DFT results

Q: What does vdW-DF-cx give for Sr$_2$Ag$_6$AlGa$_3$ in P$\bar{6}$m2?
A: The atomic volume is 20.8 Å³/atom.

Experimentally, Pt (Fm-3m) has a volume of 15.08 Å³/atom (diffraction).
Q: What does LDA give for platinum in P6$_3$/mmc?
A: The atomic volume is 14.8 Å³/atom.

Task: estimate the r2SCAN result for InAlSb2 in P3m1.
Answer: atomic volume 32.3 Å³/atom

Q: What does PBEsol give for Ag$_2$Al$_3$ in I4/mmm?
A: The atomic volume is 16.6 Å³/atom.

In the lab, unstrained TaS2 (Fmm2) shows a volume of 35.06 Å³/atom (diffraction).
Q: What does rVV10 give for 3R-TaS2 in R3m (-1% biaxial strain in the (0001) plane)?
A: The atomic volume is 19.7 Å³/atom.

In experiments on unstrained Zn2SiO4 (R-3), the volume is 12.42 Å³/atom (diffraction).
Q: What does PBEsol give for Zn2SiO4-III in Pnma (+0.5% biaxial strain in the (010) plane)?
A: The atomic volume is 12.5 Å³/atom.

Task: estimate the LDA result for BaTa2O6 in C2/m.
Answer: atomic volume 15.1 Å³/atom

Task: estimate the r2SCAN-L result for InGa2AlAs4 in Amm2 (-3% uniaxial strain along [100]).
Answer: atomic volume 23.9 Å³/atom

Task: estimate the MACE-MPA-0 (machine-learned potential) result for Cs2MgC2O6 in R-3m.
Answer: atomic volume 16.6 Å³/atom

Task: estimate the LDA result for Ti2NAs in R3m.
Answer: atomic volume 12.3 Å³/atom

Task: estimate the PBEsol result for Al$_3$As$_2$Sb in Cmc2$_1$.
Answer: atomic volume 24.8 Å³/atom

Q: What does rVV10 give for Hf$_2$ZrS$_2$Se$_4$ in P3m1?
A: The atomic volume is 24.8 Å³/atom.

Task: estimate the EAM (force field) result for PdNi$_2$Al in P4/mmm.
Answer: atomic volume 13.5 Å³/atom

Q: What does HSE06 give for PdNi$_2$InSb in P3m1?
A: The atomic volume is 16.3 Å³/atom.

Task: estimate the PBEsol result for ordered PbSe$_{0.2}$Te$_{0.8}$ in C2/m ((010) biaxial strain, ε = +3%).
Answer: atomic volume 33.6 Å³/atom

Q: What does PBEsol give for ordered MgS$_{0.5}$Te$_{0.5}$ in R3m?
A: The atomic volume is 27.5 Å³/atom.